Calculated properties

Crystal & Space group & Method & Cell volume per atom [Å^3/atom] & experiment \\
\hline
La2Ni2Sn & P2/m & r2SCAN & 23 & - \\
Ca$_{2}$Ga$_{6}$Zn & No. 12 & r2SCAN & 20 & - \\
Cs$_{4}$O$_{6}$SSe & No. 156 & HSE06 & 25 & - \\
Ag$_{2}$Ga$_{3}$Sn$_{3}$ & No. 21 & PBEsol & 21 & - \\
HfNiSi3 & Cmmm & r2SCAN+rVV10 & 15 & - \\
Nb4MoW3B4 & Cm & r2SCAN & 13 & - \\
cubic germanium telluride & - & LDA & 25 & volume 26.81 Å³/atom (diffraction) \\
InPd$_{4}$Y$_{5}$ & No. 123 & PBEsol & 22 & - \\
Cu$_{2}$V$_{3}$ & No. 139 & r2SCAN & 13 & - \\
As$_{2}$GaIn$_{5}$N$_{3}$P & No. 8 & PBEsol & 20 & - \\
BaLaPSe & No. 160 & PBEsol & 31 & - \\
strontium orthosilicate (Sr$_{2}$SiO$_{4}$) & No. 70 & mBEEF & 15 & - \\